| Compound | Symmetry | Case | experimental value | Method | Result |
|---|---|---|---|---|---|
| magnesium peroxide | No. 205 | -3% biaxial strain in the (001) plane, other dimensions held | MgO2 (Pa-3): optical gap 4.41 eV (nanostructure, UV-Vis absorption) | M11 | calculated direct band gap 12.57 eV |
| HgZnSe2 | R3m | - | - | optB88-vdW | calculated bandgap energy 0.00 eV |